{"formula": "C14H15Cl2N3Zn", "sg": "P-1, no. 2", "xc": "HSE06 hybrid DFT", "computed bandgap energy [eV]": 1.97}
{"formula": "Ce3Pb4Sn3", "sg": "Cmmm, no. 65", "xc": "r2SCAN meta-GGA", "computed bandgap energy [eV]": 0.00}
{"formula": "Pd2Te3", "sg": "R-3, no. 148", "xc": "r2SCAN meta-GGA", "computed bandgap energy [eV]": 0.00}
{"formula": "Ho3GaS6", "sg": "Cmc21", "xc": "HSE06 hybrid DFT", "remark": "4f levels left out", "computed bandgap energy [eV]": 3.06, "expt.": "band gap = 3.03 eV (powder, optical absorption edge)"}
{"formula": "NiTiTaO6", "sg": "P42nm", "xc": "HSE06 hybrid DFT", "computed bandgap energy [eV]": 2.10}
{"formula": "Ag5Br4F", "sg": "R3m, no. 160", "xc": "HSE06 hybrid DFT", "computed bandgap energy [eV]": 1.25}
{"formula": "CoH4C6O3", "sg": "P-1", "xc": "HSE06 hybrid DFT", "computed bandgap energy [eV]": 4.24}
{"formula": "C3H16N6O2S3", "sg": "C2/c, no. 15", "xc": "HSE06 hybrid DFT", "computed bandgap energy [eV]": 4.85}
{"formula": "Cl4I2MoRb2", "sg": "I4/mmm, no. 139", "xc": "r2SCAN+U+rVV10", "computed bandgap energy [eV]": 0.96}
{"formula": "Sc6SbSe4", "sg": "Cmcm", "xc": "HSE06 hybrid DFT", "computed bandgap energy [eV]": 0.00}
{"formula": "CsIn7S9", "sg": "Pmmn, no. 59", "xc": "HSE06 hybrid DFT", "computed bandgap energy [eV]": 2.48}
{"formula": "C12H14AgN7O3", "sg": "C2/c, no. 15", "xc": "HSE06 hybrid DFT", "computed bandgap energy [eV]": 3.18}
{"formula": "MgHgSe2", "sg": "P-4m2", "xc": "HSE06 hybrid DFT", "computed bandgap energy [eV]": 1.51}
{"formula": "Cs2SrCuCl6", "sg": "I4/mmm", "xc": "HSE06 hybrid DFT", "computed bandgap energy [eV]": 2.93}
{"formula": "Fe4TiZn", "sg": "F-43m, no. 216", "xc": "r2SCAN meta-GGA", "computed bandgap energy [eV]": 0.00}
{"formula": "MnSe8Ti4", "sg": "F-43m, no. 216", "xc": "r2SCAN meta-GGA", "computed bandgap energy [eV]": 0.00}
{"formula": "AuBa2P", "sg": "R-3m, no. 166", "xc": "HSE06 hybrid DFT", "computed bandgap energy [eV]": 1.16}
{"formula": "Pd3SrZn9", "sg": "C2/m, no. 12", "xc": "r2SCAN meta-GGA", "computed bandgap energy [eV]": 0.00}
{"formula": "NiPd4Pt", "sg": "C2/m, no. 12", "xc": "r2SCAN meta-GGA", "computed bandgap energy [eV]": 0.00}
{"formula": "CuHSnTh", "sg": "P-3m1, no. 164", "xc": "HSE06 hybrid DFT", "computed bandgap energy [eV]": 0.00}
{"formula": "AlBa2Ga3Pt4", "sg": "P-4m2, no. 115", "xc": "r2SCAN meta-GGA", "computed bandgap energy [eV]": 0.00}
{"formula": "Br9Cs3Ti2", "sg": "Cmc21, no. 36", "xc": "HSE06 hybrid DFT", "computed bandgap energy [eV]": 2.31}
{"formula": "Sr3PdP4", "sg": "Immm", "xc": "HSE06 hybrid DFT", "computed bandgap energy [eV]": 0.00}
{"formula": "Br5CaGeK", "sg": "C2/c, no. 15", "xc": "HSE06 hybrid DFT", "computed bandgap energy [eV]": 4.05}
{"formula": "Al3Ba2SnZn4", "sg": "P-4m2, no. 115", "xc": "r2SCAN meta-GGA", "computed bandgap energy [eV]": 0.00}
{"formula": "Ca2InN2", "sg": "C2/m", "xc": "HSE06 hybrid DFT", "computed bandgap energy [eV]": 0.00}
{"formula": "DyNa3S6Tm2", "sg": "C2/m, no. 12", "xc": "HSE06 hybrid DFT", "remark": "4f levels left out", "computed bandgap energy [eV]": 3.25}
{"formula": "C14H17FN2O2S", "sg": "P21, no. 4", "xc": "HSE06 hybrid DFT", "computed bandgap energy [eV]": 4.25}
{"formula": "LiVSeS", "sg": "P-3m1", "xc": "HSE06 hybrid DFT", "computed bandgap energy [eV]": 1.39}
{"formula": "CrF6In2Rb", "sg": "Pnnm, no. 58", "xc": "HSE06 hybrid DFT", "computed bandgap energy [eV]": 3.78}
{"formula": "Na2Pu2TiSe6", "sg": "C2/m", "xc": "r2SCAN+rVV10", "computed bandgap energy [eV]": 0.00}
{"formula": "I6InRb5", "sg": "C2/m, no. 12", "xc": "HSE06 hybrid DFT", "computed bandgap energy [eV]": 4.12}